Simulation summary

## Ti2W7 (P-3m1), V substituting for W (next to 4 Ti and 10 W), 1 in 28
DFT-r2SCAN results
substitution energy: 0.21 eV

## Sc2TeSe (R3m), I substituting for Te, 1 in 7
vdW-DF3-opt2 results
remark: doubtful: it includes the strain energy of another functional's geometry
substitution energy: 0.71 eV

## CsRbK4Br6 (C2/m)
DFT-HSE06 results
directional harmonic mean hole mass ⟨1/m$_h$*⟩⁻¹: 1.453 mₑ

## Rb$_2$PdSSe (Imm2, no. 44)
DFT-PBEsol results
electron effective mass: 0.66 mₑ

## K2NiF4-type calcium orthosilicate, Ta at the Ca position (Ta$_\text{Ca}$), substitution level 1/10
TASK results
total spin moment per cell: 3 μB
maximum local spin moment: 2.047 μB

## Pd3In (Pm-3m), Pt substituting for In, 25% Pt
PBEsol+DMFT results
largest persistent d-electron local moment in the paramagnet: 0.038 μB
largest instantaneous d-electron local moment: 0.683 μB

## Sr4AsPClBr (P2/m)
DFT-PBEsol results
formation energy from the elements: -1.67 eV atom⁻¹

## Pt$_{16}$BiSb (C2/m, no. 12)
DFT (LDA) results
density of electronic states g(E) within roughly 0.4 eV on either side of the Fermi level: 1.010 states/eV per atom

## Y$_3$HfNi$_8$ (R3m, no. 160), neutral vacant Y site (Va$_\text{Y}$) (next to 12 Ni and 4 Y), 36-atom host supercell
DFT-PBEsol results
density of electronic states g(E) within roughly 0.4 eV on either side of the Fermi level: 0.786 states/eV per atom

## Y$_4$SiSb$_2$ (I$\bar{4}$2d, no. 122), Bi at the Sb position (Bi$_\text{Sb}$), substitution level 1/8
DFT-PBEsol results
density of electronic states g(E) within roughly 0.4 eV on either side of the Fermi level: 0.778 states/eV per atom

## CdZn3Sn2O8 (R-3m), neutral O vacancy (next to 1 Sn and 3 Zn), 28-atom cell
DFT-PBEsol results
remark: doubtful
calculated largest energy gap near the Fermi level: 0.400 eV

## Rh5Pt4 (I4/mmm)
DFT-r2SCAN results
density of electronic states g(E) within roughly 0.2 eV on either side of the Fermi level: 1.673 states/eV per atom

## tetragonal SrTiO3 (I4/mcm)
RPA@r2SCAN results
formation energy from the elements: -3.40 eV atom⁻¹
experiment: SrTiO3 (Pm-3m): formation enthalpy -1671 kJ/mol (298 K, Kubaschewski's thermochemical tables)

## Sc4TiSb5, (001) film, about 14 Å thick ({100} on the underlying cubic axes)
DFT-r2SCAN results
calculated E$_g$: 0.00 eV

## CoPdSn$_2$ (10$\bar{1}$0) surface (P$\bar{3}$m1, no. 164), film 3.4 angstroms in thickness
BLYP results
calculated E$_g$: 0.00 eV

## Ni$_6$CuIn$_5$ (P$\bar{6}$m2, no. 187), Pd at the Ni position (Pd$_\text{Ni}$), substitution level 1/18
DFT-r2SCAN results
substitution energy: -0.47 eV

## TiIrAu (100) surface (C2/m, no. 12), film 13.1 angstroms in thickness
DFT-PBEsol results
work function: 4.87 eV

## MgCdSSe (110) surface (P4/mmm, no. 123), film 16.3 angstroms in thickness
vdW-DF3-opt1 results
calculated E$_g$: 0.00 eV

## CaH$_2$O$_2$ (P$\bar{3}$m1, no. 164), neutral vacant O site (Va$_\text{O}$), 45-atom supercell, referenced to the pure elements
SCAN results
remark: doubtful: it includes the strain energy of another functional's geometry
energy of formation: 4.36 eV

## Ca$_3$Pt$_7$Cu$_2$ (C2/m, no. 12), neutral vacant Ca site (Va$_\text{Ca}$) (16-fold site), 36-atom supercell, referenced to the pure elements
PET-MAD-S 1.6 (machine-learned potential) results
energy of formation: 3.53 eV

## antimony monophosphide (P$\bar{1}$, no. 2), neutral vacant Sb site (Va$_\text{Sb}$), 36-atom host supercell
r2SCAN+rVV10 results
remark: doubtful: the cells may differ in a second way, such as a distortion that only some of them made, so their differences needn't come from the stated change
density of electronic states g(E) within roughly 0.4 eV on either side of the Fermi level: 0.143 states/eV per atom

## LaPtBN (P4/nmm), Zr substituting for La, 1 in 8
HSEsol results
density of electronic states g(E) within roughly 0.4 eV on either side of the Fermi level: 0.208 states/eV per atom

## Hf3Zr3TaN8 (R-3m), neutral Ta-on-Hf antisite, 30-atom cell
HSE12s results
density of electronic states g(E) within roughly 0.4 eV on either side of the Fermi level: 0.255 states/eV per atom

## ZrMoSi$_4$C$_6$ (Pmm2, no. 25), Nb at the Zr position (Nb$_\text{Zr}$), substitution level 1/4
DFT-r2SCAN results
a: 3.150 Å
b-axis lattice constant: 3.182 Å
lattice parameter c: 13.91 Å
average distance from the dopant site to its 4 nearest neighbors: 2.112 Å
relative change in mean atomic volume: -0.604 %